First-principles data

TiRuO$_{3}$ in R3c / DFT (PBE) / calculated energy gap: 0.46 eV
Ni6CSi2 in P-62m / DFT (PBEsol) / formation energy: -0.36 eV atom⁻¹
HfTe$_{2}$, two-dimensional (2D) nanosheet / DFT (PBE) / density of electronic states g(E) within roughly 0.2 eV on either side of the Fermi level: 0.236 states/eV per atom
Mg$_{6}$ZnO$_{7}$ in R$\bar{3}$m, under uniaxial strain of -0.8% in the [0001] direction / DFT (PBE) / a-axis length: 3.018 Å / c-axis length: 51.22 Å / density: 3.986 g/cm3 / ⟨d$_{NN}$⟩: 2.122 Å / shortest center-to-vertex distance in the Mg coordination polyhedron: 2.107 Å / longest Mg–X distance (X = first-shell neighbor): 2.125 Å
VRu$_{5}$Co$_{4}$ in P4/mmm, keeping the VFe$_{5}$Co$_{4}$ lattice / revPBE / magnetic moment: 0.64 μB/atom
ZrSiGe2 in P-4m2 / r2SCAN meta-GGA / density of electronic states g(E) within roughly 0.2 eV on either side of the Fermi level: 0.372 states/eV per atom / average Fermi velocity: 3.113 10⁵ m/s
Si3C2 in Cm, +1.6% uniaxial strain along [010] / MEAM (force field) (remark: doubtful: it relaxed to a cell whose proportions differ from the given one's by over 8%) / average volume per atom: 12.2 Å^3/atom
Hg2Zn4Se3Te3 in P3m1 / r²SCAN+D3(BJ) / average volume per atom: 27.3 Å^3/atom
SnTe, two-dimensional (2D) nanosheet, uniaxial strain ε$_{yy}$ = +0.75%, y in-plane and ⊥ shortest lattice vector / DFT (PBE) (remark: doubtful: the k-points may have missed a band edge, or a crossing of bands) / calculated energy gap: 0.67 eV
Ag$_{2}$HgSnSe$_{4}$ in I$\bar{4}$2m / DFT (PBEsol) / bulk modulus B$_{0}$: 54 GPa
CrAsO$_{4}$ in Cmcm / DFT (PBEsol) (remark: not the ground state) / formation energy: -1.53 eV atom⁻¹ [expt.: CrAsO4 (phase not stated): formation enthalpy = -1062.1 kJ/mol (298.15 K)]
Mn3Co2IrGe6 in Cmmm / PET-OMat-S (machine-learned potential) / average volume per atom: 15.1 Å^3/atom
SrNi$_{2}$HfO$_{6}$ in R$\bar{3}$c / PBE+U / a-axis length: 5.218 Å / c-axis length: 35.82 Å
ordered RbO$_{3}$I$_{0.5}$Br$_{0.5}$ in R3m, (10$\bar{1}$0) biaxial strain, ε = +1% / DFT (PBEsol) / ΔE vs. the undeformed cell: 0.469 meV per atom / mean in-plane stress (negative in compression): 0.395 GPa
Ga$_{6}$N$_{3}$AsP$_{2}$ in P31m / PET-OMat-S (machine-learned potential) (remark: without LO-TO splitting) / maximum zone-center phonon frequency (no LO-TO splitting): 541 cm-1
In6P3As2Sb in P-4m2 / DFT (PBEsol) (remark: without LO-TO splitting) / maximum zone-center phonon frequency (no LO-TO splitting): 306 cm-1
MoSSe, two-dimensional (2D) nanosheet / optB86b-vdW / calculated minimum direct band gap: 1.567 eV
ordered Ga$_{0.5}$Al$_{1.5}$O$_{3}$ in Pm / rSCAN (remark: doubtful: it includes the strain energy of another functional's geometry) / formation energy: -2.93 eV atom⁻¹
wurtzite InN in P63mc / DFT (PBE) / formation energy: 0.10 eV atom⁻¹ [expt.: formation enthalpy = -17 kJ/mol]
Al5PAs4 in R3m / GFN1-xTB (tight binding) / average volume per atom: 21.6 Å^3/atom
ScAlO$_{3}$ in R3c, (0001) biaxial strain, ε = -1.6% / rigid-ion Morse (force field) / average volume per atom: 9.8 Å^3/atom [expt.: unstrained ScAlO3 (Pnma): volume = 9.30 Å³/atom (293 K, diffraction)]
MoReTe4 in P-6m2 / DFT-LDA / density of electronic states g(E) within roughly 0.2 eV on either side of the Fermi level: 0.672 states/eV per atom / maximum atom-resolved spin moment: 0.062 Bohr magnetons
GeSi$_{2}$O$_{6}$ in C222, under uniaxial strain of +2% in the [001] direction / PET-OMat-S (machine-learned potential) / ΔE vs. the undeformed cell: 1.535 meV per atom / stress along the uniaxial loading direction (positive for tension): 1.673 GPa
AlWCo$_{6}$ in P4/mmm / DFT (PBEsol) / density of electronic states g(E) within roughly 0.2 eV on either side of the Fermi level: 1.141 states/eV per atom / DOS spin polarization near E$_{F}$: -22.57 % / maximum atom-resolved spin moment: 0.463 Bohr magnetons